Crystal	Symmetry	System	Theory	Remark	Result	measured
L12 PtNi3 (111) surface	Pm-3m	4.2 Å film	PBEsol+SOC	-	surface energy σ 2.1 J/m2	-
cubic PdSe2	-	Sn_Pd center, 1 in 8	optB88-vdW	-	near-Fermi-level density of states (DOS, window half-width ≈ 0.4 eV) 0.575 states/eV per atom	-
ZrN	P-62m	-	r²SCAN	-	cell parameter a 5.477 Å; c lattice constant 3.049 Å; crystallographic density D_x 6.617 g/cm^3; mean NN distance 2.219 Å; average nearest-neighbor distance around Zr (CN = 3) 2.241 Å	ZrN (fcc, Fm-3m): density 7.32 g/cm³
trigonal C2 S2 Y1 Zr3 (11-20) surface	P3m1	5.2 Å film	r²SCAN	-	workfunction 3.1 eV	-
trigonal Cr1 Mo1 W1	P3m1	v_Cr^{×} center (next to 3 Cr, 5 Mo and 6 W), 36-atom cell	HSE06	-	near-Fermi-level density of states (DOS, window half-width ≈ 0.4 eV) 0.387 states/eV per atom	-
tetragonal Ir2 Sb1 Sn1 Sr1	P4/nmm	-	HSE06	-	bulk modulus K 125 GPa	-
orthorhombic P2 Zn1 (100) surface	Pna2_1	4.6 Å film	HISS	-	calculated direct band gap 2.851 eV	bulk P2 Zn1 (P43212): smallest direct gap 2.46 eV (at an unstated temperature)
monoclinic C8 Mo1 Nb2 Ta5	C2/m	-	HSE06	-	near-Fermi-level density of states (DOS, window half-width ≈ 0.4 eV) 0.272 states/eV per atom	-
orthorhombic Ag1 N1 O3 (001) surface	P2_12_12	20.4 Å film	PBEsol	-	surface energy σ 0.2 J/m2	-
monoclinic Ag2 S1 Sn1 Te3 Zn1	Cm	Bi_Te center (site 2 of 2), 1 in 12	r2SCAN+D3(BJ)-ATM	doubtful: it includes the strain energy of another functional's geometry	substitution energy 1.1 eV	-
tetragonal Fe1 Ge2 Nb1	P4/nmm	Ti_Nb center, 1 in 8	PBEsol	-	near-Fermi-level density of states (DOS, window half-width ≈ 0.4 eV) 0.630 states/eV per atom; electron spin polarization in an energy window around E_F -24.17 %; M_tot per cell 20.91 Bohr magnetons; maximum site-projected spin moment 2.480 Bohr magnetons	-
tetragonal As1 Ti1 V1 (100) surface	P4/nmm	8.9 Å film	r²SCAN	-	workfunction 4.0 eV	-
YPtAg2	I4/mmm	neutral Pt-on-Y antisite, 36-atom cell, from the pure elements	HSE06	doubtful: it includes the strain energy of another functional's geometry	formation enthalpy 3.0 eV	-
rhombohedral Ge5 S2 Se2 Te1 (11-20) surface	R3m	3.9 Å film	HSE12+SOC	-	conduction band minimum below the vacuum level 3.7 eV	-
C49 ZrSi2 (100) surface	-	9.2 Å film	SCAN+rVV10	-	near-Fermi-level density of states (DOS, window half-width ≈ 0.2 eV) 0.507 states/eV per atom	-
monoclinic Ba4 Ge1 I2 Te1	P2/m	-	PBEsol	-	cell volume per atom 42 Å^3/atom	-
orthorhombic Al5 Y4 Zn1	Amm2	-	PET-MAD-S 1.6 (machine-learned potential)	-	polycrystalline shear modulus in the Voigt-Reuss-Hill approximation 41.29 GPa; E_VRH 100.9 GPa; ω_max(Γ) of the simulation cell 374.6 1/cm; mixing energy relative to Y2Al3 and Y2Zn3 in the Cmcm structure -8.835 meV/atom; Poisson's ratio (Voigt–Reuss–Hill average) 0.222; v_L (polycrystal) 5.304 km/s	-
Sr3Zn6Ga3Pb2Ge	Fmm2	-	LDA	doubtful: it includes the strain energy of another functional's geometry	ΔH_f -0.3 eV per atom	-
Y5Sc3	P4mm	neutral Sc vacancy (next to 4 Sc and 8 Y), 32-atom cell	r²SCAN	-	mean radial displacement of the defect's first coordination shell (positive outward) 0.039 Å; maximum host-atom displacement 0.105 Å	-
MgCd3Hf4Bi4	Amm2	-	PET-OMat-S (machine-learned potential)	-	polycrystalline shear wave velocity 1.423 km/s; θ_D from the mean sound velocity 162.1 K	-
Lu4Sc2IrO12	P1	-	r²SCAN	-	bulk modulus K 165 GPa	-
cubic Ba1 Hg1 K1 Sb1 (110) surface	F-43m	5.8 Å film	PBEsol	-	surface energy σ 0.3 J/m2	-
tetragonal Hf1 Ni2 Si2	I4/mmm	Bi_Ni center, 1 in 10	PBEsol	-	near-Fermi-level density of states (DOS, window half-width ≈ 0.4 eV) 0.418 states/eV per atom	-
triclinic As3 Fe2 P5 Si8	P1	-	HSE12	doubtful: it includes the strain energy of another functional's geometry	mixing energy relative to FeSi4P4 and FeSi4As4 in the P1 structure 9.935 meV/atom	-